First-principles data

formula	space group	case	experiment	method	result
cubic lanthanum oxyfluoride	F4̄3m	-	LaOF (R-3m): volume 15.96 Å³/atom (diffraction)	r2SCAN	average volume per atom 15.8 Å3/atom
UAl₂O₆	P3̄1m	temperature: 300	-	PBEsol	lattice thermal conductivity along the most conductive direction at 300 K from the Boltzmann transport equation with PBEsol 20.97 W/mK; PBEsol Boltzmann-transport lattice thermal conductivity κl along the lowest-κ direction at 300 K 20.75 W/mK; max/min anisotropy ratio of κ_lat at 300 K from Boltzmann transport calculations using the PBEsol functional 1.01; κl,avg (300 K, isotopically pure, BTE, PBEsol) 20.85 W/mK; mean frequency-normalised phonon broadening at 300 K from Boltzmann transport with the PBEsol functional 1.0 %; thermal-conductivity-weighted median phonon mean free path Λ50 at 300 K (Boltzmann transport, PBEsol) 66.3 nm
TiK₄Se₄	Pnma	-	-	HSE06	calculated minimum direct band gap 3.25 eV
CsKCdSiS4	I-4	-	-	r2SCAN	average volume per atom 28.1 Å3/atom
Bi2SiO5	Cmc21	-	-	r2SCAN	electronic part of the relative permittivity (εel) 4.55; min. optical phonon freq. (Γ point) 56 cm⁻¹; top of the phonon spectrum at Γ with the LO–TO correction applied 1075 cm⁻¹
OsTi₃	Pm3̄n	-	-	r2SCAN	ρ_calc 8.87 g/cm3; cohesive energy 5.86 eV per atom; total density of states (TDOS) at EF 1.124 per eV per atom
Li₃GeS₃	R3̄	-	-	r2SCAN+rVV10	ρ_calc 2.48 g/cm3; cohesive energy 3.69 eV per atom
ZnBa₂F₆	I4/m	-	-	HSE06	formation enthalpy -3.46 eV per atom
Al₂Zn₂La	I4/mmm	-	-	PBEsol	minimum eigenvalue of the electron-phonon resistivity tensor ρe-ph at 300 K 11.55 μΩ cm; maximum-to-minimum directional resistivity ratio 2.18; ρ(300 K) for 8 nm × 8 nm wire 32.4 μΩ cm
Pb₂Y₃Ge₃	Cmcm	-	-	r2SCAN+rVV10	net spin moment 0.00 μ_B/atom
LaTh2	P-3m1	-	-	r2SCAN	ω_log (r2SCAN) 7.2 meV; intrinsic London penetration depth calculated with r²SCAN 51 nm; ξ_clean (r²SCAN) 35 nm; r2SCAN superconducting gap anisotropy on the Fermi surface 38 %; λep⟨(ħω)²⟩ with the r²SCAN functional 82 meV²
calcium bromide chloride	P4/nmm	-	-	r2SCAN	calculated VBM–CBM gap 4.90 eV
NeCs₂PdBr₆	Fm3̄m	element: Cs	-	PBEsol, harmonic	lowest optical phonon frequency at Γ (PBEsol, negative if imaginary) 28 cm⁻¹; PBEsol maximum zone-center phonon frequency without the nonanalytic term 265 cm⁻¹; PBEsol frequency of the softest cell-doubling mode (negative values denote imaginary modes) 23 cm⁻¹; most negative phonon frequency (PBEsol, 0 if no imaginary modes) 0 cm⁻¹; ω_max (PBEsol phonons) 268 cm⁻¹; average phonon frequency (PBEsol) 99 cm⁻¹
ZnRe₂	P6₃/mmc	-	-	PBEsol	minimum eigenvalue of the electron-phonon resistivity tensor ρe-ph at 300 K 15.26 μΩ cm; maximum-to-minimum directional resistivity ratio 1.14; ρ(300 K) for 8 nm × 8 nm wire 26.7 μΩ cm
Na₂SiO₆	P321	-	-	HSE06	calculated VBM–CBM gap 4.35 eV
AlLi₆Si₂	P6̄m2	-	-	r2SCAN	ρ_calc 1.54 g/cm3; formation energy ΔEcp relative to the most competing phases 69 meV per atom; cohesive energy 2.69 eV per atom; total density of states (TDOS) at EF 0.27 per eV per atom
BiPdBa₂S	P6₃/mmc	-	-	r2SCAN	net spin moment 0.00 μ_B/atom
antimony monoiodide	C2/m	-	-	r2SCAN	calculated Kane energy at the minimum direct band gap 1.39 eV
scheelite-type calcium molybdate	I4₁/a	-	-	r2SCAN	electronic part of the relative permittivity (εel) 3.75; min. optical phonon freq. (Γ point) 113 cm⁻¹; top of the phonon spectrum at Γ with the LO–TO correction applied 916 cm⁻¹
sodium antimony disulfide	R3̄m	-	NaSbS2 (P-1): volume 23.95 Å³/atom (diffraction)	optB86b-vdW	average volume per atom 22.7 Å3/atom
1T-tin diselenide	-	-	smallest direct gap 1.97 eV (CdI2 type, single crystal, 77 K, allowed direct transitions, optical absorption edge)	r2SCAN	smallest direct gap of the r2SCAN band structure underlying the model 1.47 eV
LaLi₂SiN₃	C2/m	-	-	r2SCAN	conduction-band effective mass 0.91 m_0
chalcopyrite magnesium silicon arsenide	I4̄2d	-	-	Boltzmann equation in PBEsol	average lattice thermal conductivity at 300 K (PBEsol) 11.4 W/mK
SnGa₂ZnP₄	Pm	-	-	a calculation of effective masses (r2SCAN on HSE06's structure, without spin-orbit coupling)	average effective mass of holes 0.37 m_0; electron density-of-states effective mass 0.25 m_0; m*e along the lightest axis 0.15 m_0; heaviest principal electron mass 0.29 m_0; splitting between the lowest and next conduction bands at the conduction band minimum 0.87 eV; hole DOS mass 1.04 m_0